Calculated properties

Mn3Pb [Fm-3m, cubic], in the unit cell of Mn3Ge; DFT-PBEsol (remark: doubtful); magnetic moment: 0.30 μB per atom
Ta2WVS8 [Pmm2]; HSE06+D3(BJ); density of states within about 0.4 eV of the Fermi level: 0.169 states/eV per atom; spin polarisation near the Fermi level: 0.94 %; largest spin moment on one atom: 1.419 μB
Ga7P6As [R3m]; MGGAC; hole mass (harmonic mean over directions): 0.329 m_e
SrReF6 [R-3, rhombohedral]; DFT-PBEsol; elastic constant C44: 10.60 GPa; largest spin moment on one atom: 1.704 μB; Poisson's ratio (Hill average): 0.015; longitudinal speed of sound in a polycrystal: 2.021 km/s; transverse speed of sound in a polycrystal: 1.418 km/s; elastic Debye temperature: 168.1 K
ScTiW4 [F-43m, cubic]; DFT-PBEsol (remark: without LO-TO splitting); highest zone-center phonon: 277 cm⁻¹
Sc2HfN3 [P-3m1, trigonal]; PET-OMat-S (machine-learned potential); shear modulus (Hill average): 161.8 GPa; Young's modulus (Hill average): 387.8 GPa; elastic constant C11: 435.8 GPa; elastic constant C12: 106.7 GPa; elastic constant C13: 105.9 GPa; elastic constant C33: 422.8 GPa
LaYSe3 [Fdd2, orthorhombic]; PET-OMAD-S (machine-learned potential); shear modulus (Hill average): 15.00 GPa; Young's modulus (Hill average): 39.37 GPa; highest zone-centre vibration of the computed cell: 221.1 cm⁻¹; energy of mixing from La2Se3 and Y2Se3 in the Fddd structure: 20.20 meV/atom; Poisson's ratio (Hill average): 0.313; longitudinal speed of sound in a polycrystal: 3.329 km/s
Sc2SbTe [R-3m, rhombohedral]; DFT-HSE06; volume: 25.2 Å³ per atom
BaIrF6 [R-3m], -1.5% biaxial strain in the (11-20) plane; AM05+SOC; magnetic moment: 0.05 μB per atom
2H-SiC [P63mc], +0.5% uniaxial strain along [11-20]; SOGGA11-X; calculated smallest direct gap: 6.992 eV; vs experiment: unstrained SiC (3C, F-43m): smallest direct gap 6.0 eV (298 K)
YMn2O6 [P-31m, trigonal]; SevenNet-0 (machine-learned potential); lowest optical phonon at the zone centre (negative if imaginary): 138.6 cm⁻¹
SrMg2InGe [I4mm, tetragonal]; SCAN; volume: 25.2 Å³ per atom
TiSi2 [Cmcm, orthorhombic], in the unit cell of ZrSi2; DFT-r2SCAN; phonon-limited resistivity at 300 K: 34.1 μΩ cm; vs experiment: unstrained TiSi2 (C49, Cmcm): resistivity 60 μΩ cm
ZrRuPdGa [I-4m2, tetragonal]; TM; volume: 15.7 Å³ per atom
SrAuSb [P-6m2, hexagonal]; DFT-r2SCAN; lowest optical phonon at the zone centre (negative if imaginary): 35.86 cm⁻¹
cubic ZrPt3; DFT-r2SCAN; density: 17.26 g/cm³; mean distance to the nearest neighbour: 2.844 Å; lattice constant a: 4.022 Å; mean distance from the Zr site to its 12 nearest neighbours: 2.844 Å; vs experiment: a = 3.99 Å (diffraction)
famatinite Cu3SbS4, +2.4% equibiaxial strain in (100), other strain components zero; DFT-PBEsol; lowest optical phonon at the zone centre (negative if imaginary): 80.03 cm⁻¹
ZrMoSe3Te [P3m1, trigonal], [1-100]–[0001] shear strain: +3%; r2SCAN+rVV10; calculated band gap: 0.00 eV
InTe [R3m]; DFT (LDA); calculated band gap: 0.16 eV; vs experiment: InTe (I4/mcm): band gap 0.22 eV (polycrystal, optical absorption)
Be2Nb [P6/mmm, hexagonal]; DFT-r2SCAN; density: 5.287 g/cm³; mean distance to the nearest neighbour: 2.269 Å; lattice constant a: 3.650 Å; lattice constant c: 3.019 Å; mean distance from the Nb site to its 12 nearest neighbours: 2.592 Å; vs experiment: Be2Nb (Fd-3m): density 5.279 g/cm³ (X-ray density)
SnCSi3 [Cm, monoclinic]; AM05; density of states within about 0.4 eV of the Fermi level: 0.125 states/eV per atom
Ta7Mo [Cmmm, orthorhombic]; DFT-HSE06; density of states within about 0.2 eV of the Fermi level: 0.975 states/eV per atom
NaLi3Se2 [P-4m2], on the lattice of NaLi3S2; DFT-r2SCAN; calculated band gap: 3.48 eV
Al2O3 [R3m], -1.5% biaxial strain in the (0001) plane; PET-MAD-S 1.6 (machine-learned potential); volume: 8.8 Å³ per atom; vs experiment: unstrained Al2O3 (R-3c): volume 8.47 Å³/atom (diffraction)
CsRbLiInH6 [P3m1, trigonal], (0001) plane strained biaxially by -0.8%; DFT-HSE06; calculated band gap: 2.63 eV
Nb2ZrTiN4 [P3m1, trigonal]; DFT-r2SCAN; volume: 10.7 Å³ per atom
Ga [Cmcm, orthorhombic]; r2SCAN+SOC; volume: 18.2 Å³ per atom; vs experiment: volume 18.68 Å³/atom (257 K, diffraction)
ordered Hg0.5Zn0.5Se [Pna21, orthorhombic]; DFT-r2SCAN; density: 6.802 g/cm³; mean distance to the nearest neighbour: 2.507 Å; lattice constant a: 7.206 Å; lattice constant b: 8.373 Å; lattice constant c: 6.861 Å; mean distance from Se to its 4 nearest neighbours: 2.566 Å
SiPdGe [P-62m, hexagonal]; PBEsol+DMFT; largest lasting moment of a d shell in the paramagnet: 0.010 μB; largest instantaneous moment of a d shell: 0.752 μB; mass enhancement of the quasiparticles: 1.008
Rb2CaMgAs2 [P-4m2, tetragonal], in the unit cell of Rb2CaMgSb2; DFT-r2SCAN (remark: doubtful); mean electronic relative permittivity: 5.920; long-wavelength refractive index (mean over directions): 2.433
Mo4ZnC2P [P-6m2, hexagonal], in the unit cell of Nb4ZnC2P; DFT-PBEsol; resistivity from phonons at 300 K (in the basal plane): 53.66 μΩ cm; resistivity from phonons at 300 K (along c): 341.4 μΩ cm; electron-phonon coupling constant λ: 0.955; electrons' mean free path at 300 K: 1.846 nm
MgNiTh2N4 [Pmm2], +4.5% shear strain between [001] and [100]; PET-MAD-S 1.6 (machine-learned potential); energy relative to the unstrained cell: 3.426 meV/atom; shear stress: 1.601 GPa